First-principles data

* Sc$_{2}$O$_{2}$Se (P-3m1), temperature: 300: r2SCAN lattice thermal conductivity along the c axis at room temperature (BTE, r2SCAN) 10.92 W/mK
* HfZr$_{4}$N$_{5}$ (P6$_{3}$/mmc): r2SCAN magnetic moment per atom 0.00 μB/atom
* K$_{4}$ReO$_{5}$(110) surface (I4): r2SCAN (remark: may be polar) specific surface energy 0.39 J/m2
* Ag2HgSnTe2Se2 (C2): r2SCAN+rVV10 atomic volume 30.4 Å³ per atom
* Nb$_{5}$Al$_{2}$C$_{3}$ (R-3m): r2SCAN r2SCAN resistivity of a square wire of width 8 nm at room temperature, including any spin-orbit correction 33.8 μΩ cm, Drude relaxation time at room temperature (r2SCAN, with any spin-orbit correction) 15.1 fs, phonon-limited resistivity at 77 K from the Ziman formula (r2SCAN, including any spin-orbit correction) 2.74 μΩ cm, r²SCAN intraband plasma frequency with spin-orbit coupling correction, if any 3.33 eV, r2SCAN phonon-limited temperature coefficient of resistivity α at room temperature with any correction for spin-orbit coupling 0.438 % per K, resistivity anisotropy ρ$_{max}$/ρ$_{min}$ (r2SCAN, with any spin-orbit correction) 9.08
* Cu$_{2}$ZnSiS$_{4}$ (Pmn2$_{1}$): r2SCAN+rVV10 phonon-screened binding energy E$_{b}$ of the lowest-energy exciton 0.0421 eV, lowest-exciton radius r$_{exc}$ including lattice polarization 19.4 Å, ionic-screening reduction in E$_{b}$ relative to its value with electronic screening only (lowest exciton, direct or indirect) 31 %, energy below which phonons contribute 90% of the ionic screening 67 meV
* wittichenite BiCu$_{3}$S$_{3}$: r2SCAN ρ 6.12 g cm⁻³, energy relative to competing phases 12 meV/atom, E$_{coh}$ 3.55 eV/atom [measured: density = 6.19 g/cm³ (wittichenite, calculated from X-ray cell)]
* fergusonite LaNbO$_{4}$ (C2/c): r2SCAN+rVV10 shear modulus 50 GPa, E 133 GPa
* Hf$_{5}$ZrN$_{6}$ (C2/m): r2SCAN formation energy per atom -1.93 eV/atom
* AlOF (Pnma): r2SCAN+rVV10 shear modulus 69 GPa, E 170 GPa
* CeHf$_{3}$O$_{8}$ (P1): r2SCAN shear modulus 97 GPa, E 251 GPa
* AgCd$_{2}$AlSe$_{4}$ (I-42m): Boltzmann equation in r2SCAN coherence fraction κ$_{C}$/(κ$_{P}$ + κ$_{C}$) at room temperature from r2SCAN BTE calculations 4.85 %, κ$_{L}$ anisotropy (max/min) at room temperature from the r²SCAN phonon BTE 1.00, minimum over directions of the lattice thermal conductivity κ$_{l}$ at room temperature from r2SCAN Boltzmann transport 1.93 W/mK, mean fractional phonon linewidth at room temperature from r²SCAN Boltzmann transport calculations 3.46 %, average lattice thermal conductivity at room temperature (r2SCAN) 1.94 W/mK
* β-TeO$_{3}$: G0W0@r2SCAN, before the exciton calculated G0W0 band gap without excitonic effects 3.47 eV
* Hf5TiC5 (C2/m): Meep, on r2SCAN extinction ratio of the wire-grid polariser at a wavelength of 365 nm 23.9 dB, wire-grid transmission for the passed polarisation at 365 nm 66 %
* sodalite-type Ca$_{4}$Al$_{6}$O$_{13}$(211) surface: r2SCAN+U (remark: may be polar) specific surface energy 1.79 J/m2
* Li$_{2}$MgF$_{4}$ (Pbam): r2SCAN+rVV10 formation energy per atom -3.45 eV/atom
* ZnGaSnSb3 (C2221): r2SCAN+rVV10 atomic volume 30.2 Å³ per atom
* MgZnPtO$_{4}$ (P4$_{1}$22): HSE06 calculated minimum vertical gap between the valence and conduction bands 3.56 eV
* zinc-blende BeSe (F-43m): TASK calculated E$_{g}$^dir − E$_{g}$ (TASK) 2.28 eV
* Ag$_{3}$CuCl$_{4}$(010) surface (Pmn2$_{1}$): r2SCAN+rVV10 specific surface energy 0.27 J/m2
* Sr4Ti3O10 (I4/mmm): r2SCANh clamped-ion dielectric permittivity ε(∞) 4.77, min ω$_{opt}$(Γ) 58 cm-1, highest zone-centre phonon wavenumber with the longitudinal-optical (LO) correction 764 cm-1 [measured: electronic permittivity = 4.7 (powder, infrared reflectivity fit)]
* MgTaOs$_{2}$ (Fm-3m): r2SCAN magnetic moment per atom 0.00 μB/atom
* Fe$_{2}$CoAl$_{2}$B$_{2}$ (Cmmm): r2SCAN+DMFT at 600 K with a fixed double counting sensitivity of the electrical resistivity to a factor-of-ten decrease in the assumed scattering rate 32 %, paramagnetic-state electron thermal conductivity at 600 K from dynamical mean-field theory 11.6 W/mK
* CuGa$_{2}$AsTe$_{2}$ (I-4m2): r2SCAN+rVV10 lattice thermal conductivity along the a axis at room temperature from the Boltzmann transport equation with r2SCAN 15.93 W/mK, phonon thermal conductivity along b at room temperature from r²SCAN Boltzmann transport calculations 15.93 W/mK, lattice thermal conductivity along the c axis at room temperature (BTE, r2SCAN) 9.78 W/mK, phonon MFP at 50% of cumulative κ$_{L}$ at room temperature from the Boltzmann transport equation with r2SCAN 108.9 nm, r2SCAN-BTE orientationally averaged lattice thermal conductivity at room temperature in the isotopically pure limit 14.27 W/mK, 4ph scattering rate Γ$_{4ph}$ normalised by the total rate for heat-carrying modes at room temperature (BTE with r2SCAN force constants) 14.4 %
* Ag2GeSeS2 (Cmc21): HSE06 calculated minimum vertical gap between the valence and conduction bands 1.45 eV
* AcP (Fm-3m): r2SCAN bulk elastic modulus 70 GPa
* La$_{2}$Y$_{2}$O(001) surface (P4/mmm): r2SCAN+rVV10 specific surface energy 1.07 J/m2
* Sn$_{2}$TeSe (Pm): r2SCAN+rVV10 atomic volume 30.4 Å³ per atom
* HfTaN (P3m1): PBEsol atomic volume 14.1 Å³ per atom
* LiPF$_{6}$·3H$_{2}$O (P6$_{3}$mc): BSE on r2SCAN O K-edge linear dichroism 5.46 Mb, BSE core-exciton binding energy of the first O K-edge peak 3.6 eV
* triclinic CuWO$_{4}$: r2SCAN+U thermal-conductivity-weighted median phonon mean free path Λ$_{50}$ at room temperature (Boltzmann transport, r2SCAN with Hubbard U) 31.6 nm, four-phonon contribution to the total scattering rate of heat-carrying phonons at room temperature (BTE, r2SCAN+U) 12.0 %
* Hf$_{3}$NbC$_{4}$ (Pm-3m): r2SCAN atomic volume 12.1 Å³ per atom